First-principles data

## tetragonal VCrBa$_{2}$SO$_{5}$ (I4mm), same cell size and shape as Ba$_{2}$CrNbSO$_{5}$
DFT-r2SCAN results
lowest optical phonon at the zone centre (negative if imaginary): -267.5 cm⁻¹

## tetragonal AgZrHf$_{2}$ (P4/mmm)
r²SCAN-L results
volume: 21.2 Å³ per atom

## tetragonal PtNb$_{2}$Hf (P4$_{2}$/mmc)
DFT-HSE06 results
remark: doubtful: it includes the strain energy of another functional's geometry
energy of formation: -0.54 eV per atom

## stannite copper cadmium germanium selenide (I$\bar{4}$2m)
PET-OMAD-S (machine-learned potential) results
energy of formation: -0.32 eV per atom

## tetragonal AlInScZr (I4/mmm)
MS-B86bl results
density of states within about 0.4 eV of the Fermi level: 0.771 states/eV per atom
energy of mixing from Zr2InAl and Sc2InAl in the P4/mmm structure: 25.38 meV/atom

## hexagonal Ag$_{3}$Co$_{2}$Ti$_{3}$ (P$\bar{6}$2m)
DFT-r2SCAN results
density: 8.111 g/cm³
mean distance to the nearest neighbour: 2.600 Å
lattice constant a: 6.934 Å
lattice constant c: 2.877 Å
mean distance from the Ag site to its 12 nearest neighbours: 2.841 Å

## In4GaP3As2 (R3m)
MACE-MPA-0 (machine-learned potential) results
lowest optical phonon at the zone centre (negative if imaginary): 33.71 cm⁻¹

## Lu2SiS (R-3m)
DFT-HSE06 results
volume: 21.9 Å³ per atom

## orthorhombic Al$_{2}$In$_{2}$P$_{3}$As (Amm2)
DFT-r2SCAN results
energy of formation: -0.53 eV per atom

## trigonal CrHf$_{2}$N (P$\bar{3}$m1)
AM05 results
density of states within about 0.4 eV of the Fermi level: 0.653 states/eV per atom
largest spin moment on one atom: 2.063 μB

## cubic HfSnF$_{6}$ (Fm$\bar{3}$m)
DFT-PBEsol results
elastic constant C44: 4.29 GPa
Poisson's ratio (Hill average): 0.371

## orthorhombic WGe$_{5}$C$_{6}$ (C222), at 6 GPa
DFT-r2SCAN results
lattice constant a: 4.555 Å
lattice constant b: 13.84 Å
lattice constant c: 4.568 Å
density: 7.140 g/cm³
mean distance to the nearest neighbour: 1.978 Å
shortest distance from Ge to its first shell of neighbours: 1.969 Å

## monoclinic Ga$_{3}$InP$_{3}$As (Cm)
PET-OMAD-S (machine-learned potential) results
energy of formation: -0.32 eV per atom

## YScIn (P4/nmm)
DFT-PBEsol results
bulk modulus: 62 GPa

## Ca4MgS5 (Immm)
MS-PBEl results
volume: 22.8 Å³ per atom

## RbSrCaO6I (R3)
r²SCAN+D4 results
lowest optical phonon at the zone centre (negative if imaginary): 85.55 cm⁻¹
mean electronic relative permittivity: 3.032
long-wavelength refractive index (mean over directions): 1.741
birefringence (extraordinary less ordinary index): 0.024

## Ba3As2P4N8O6 (P-1), -1.2% uniaxial strain along [001]
r²SCANh results
volume: 13.6 Å³ per atom

## orthorhombic Ga$_{2}$SrS$_{2}$Se$_{2}$ (Cccm)
SevenNet-l3i5 (machine-learned potential) results
shear modulus (Hill average): 17.46 GPa
Young's modulus (Hill average): 44.15 GPa
Poisson's ratio (Hill average): 0.265
longitudinal speed of sound in a polycrystal: 3.665 km/s
transverse speed of sound in a polycrystal: 2.074 km/s
elastic Debye temperature: 231.0 K

## monoclinic BiSbSTe$_{2}$ (Cm), ε_[010] = -1%, uniaxial
r²SCAN+D3(BJ) results
longest distance from Te to its first shell of neighbours: 3.178 Å
mean transverse strain: 0.346 %

## rhombohedral SnInAlSrO$_{6}$ (R3), +1% isotropic strain within the (11$\bar{2}$0) plane
RS-DDH results
calculated smallest direct gap: 5.741 eV

## hexagonal GaBNAs (P$\bar{6}$m2), +0.5% isotropic strain within the (0001) plane
r²SCAN+D3(BJ) results
energy relative to the unstrained cell: 1.290 meV/atom
mean in-plane stress, positive in tension: 2.658 GPa

## tetragonal MnNaSe$_{2}$ (I$\bar{4}$m2)
DFT-PBEsol results
bulk modulus: 37 GPa

## tetragonal niobium arsenide (I4$_{1}$md), +2% isotropic strain within the (110) plane
DFT-r2SCAN results
energy relative to the unstrained cell: 16.27 meV/atom
mean in-plane stress, positive in tension: 7.038 GPa

## trigonal MoRbSeO$_{6}$ (P312), ε_[11$\bar{2}$0] = +3%, uniaxial
WC results
density of states within about 0.2 eV of the Fermi level: 0.201 states/eV per atom

## CsO (Cmce), +2.25% uniaxial strain along [010], other dimensions held
DFT-r2SCAN results
mean distance to the nearest neighbour: 2.236 Å
shortest distance from O to its first shell of neighbours: 1.496 Å
longest distance from O to its first shell of neighbours: 1.496 Å

## cubic AuNbTaHf (F$\bar{4}$3m)
DFT-PBEsol results
bulk modulus: 182 GPa

## tetragonal Cu$_{2}$LuLaO$_{2}$Se$_{2}$ (P4mm), ε_[100] = -2.4%, uniaxial
DFT-r2SCAN results
remark: without LO-TO splitting
top optical phonon: 510 cm⁻¹

## Hf2Zr2Se5Te3 (Pm)
r²SCAN+D3(BJ)-ATM results
volume: 27.9 Å³ per atom

## triclinic germanium dioxide (P1)
DFT-HSE06 results
calculated band gap: 5.69 eV
experiment: GeO2 (rutile, P42/mnm): band gap 4.68 eV (10 K, optical absorption)

## monoclinic ZrBa$_{2}$Li$_{2}$S$_{5}$ (C2/m), -1% isotropic strain within the (001) plane
TASK results
calculated smallest direct gap: 2.147 eV

## benitoite-type BaSi$_{4}$O$_{9}$
RS-DDH results
calculated band gap: 8.00 eV

## orthorhombic AuKCsSb (Ama2)
DFT-r2SCAN results
volume: 38.8 Å³ per atom